First-principles data

With DFT (LDA), we obtain for the neutral point defect $\mathrm{v_{As}}$ (site 1 of 3) in In$_{5}$AlAs$_{6}$ (space group P31m) (36-atom cell, chemical potentials of the pure elements) (remark: doubtful: it includes the strain energy of another functional's geometry) a defect formation enthalpy ΔH$_{f}$ of 2.88 eV.
With DFT (LDA), we obtain for Re substituting for Zn in LiNbO3-type ZnSnO3 (space group R3c) (1 in 8) a net μ$_{spin}$ per cell of 3 Bohr magnetons.
Calculations on the (0001) surface of MgNiO3 (space group R-3) (13.5 Å film) with DFT (PBEsol) yield an ionization energy of 7.07 eV.
With hybrid DFT (HSE06), we obtain for the point defect $\mathrm{O_{N}}$ (site 6 of 6) in Hf$_{4}$Zr$_{3}$CN$_{6}$ (space group Cm) (1 out of 18) an electronic density of states near the Fermi level (within about 0.4 eV) of 0.262 states/eV per atom.
With PBEsol+DMFT, we obtain for ZnV$_{2}$O$_{4}$ (space group I4$_{1}$/amd) a largest persistent d-electron local moment in the paramagnet of 1.878 Bohr magnetons and a maximum equal-time d-shell moment of 2.128 Bohr magnetons.
With PBEsol+D3, we obtain for the (010) surface of Lu2Si2O7 (space group P21/c) (10.6 Å film) a calculated minimum vertical band gap of 4.017 eV. In the lab, bulk Lu2Si2O7 (C2/m) shows an optical gap of 7.15 eV (10 K, exciton peak in synchrotron VUV luminescence excitation).
With DFT (PBEsol), we obtain for a (100) slab of AuCu$_{2}$Zn (space group I$\bar{4}$m2) (film 3.8 angstroms in thickness) a work function Φ of 4.71 eV.
With SevenNet-l3i5 (machine-learned potential), we obtain for Sc3CuZn3Si2 (space group P-62m) an E$_{f}$ of -0.59 eV per atom.
Calculations on a (11$\bar{2}$0) slab of LaCrAs$_{2}$ (space group R$\bar{3}$m) (film 6.0 angstroms in thickness) with PBEsol+DMFT yield a calculated electronic band gap of 0.00 eV.
Calculations on ScSbTe3 (space group Pnma) with DFT (r2SCAN) yield a volume per atom of 33.7 Å3/atom.
With DFT (r2SCAN), we obtain for a (11$\bar{2}$0) slab of Ru$_{7}$Co (space group P$\bar{6}$m2) (film 6.7 angstroms in thickness) (remark: doubtful) a surface energy per unit area of 3.31 J/m^2.
Calculations on Ba5Mg4In4 (space group C2/m) with PET-OMAD-S (machine-learned potential) (remark: without LO-TO splitting) yield a highest Γ-point phonon frequency of 207 1/cm.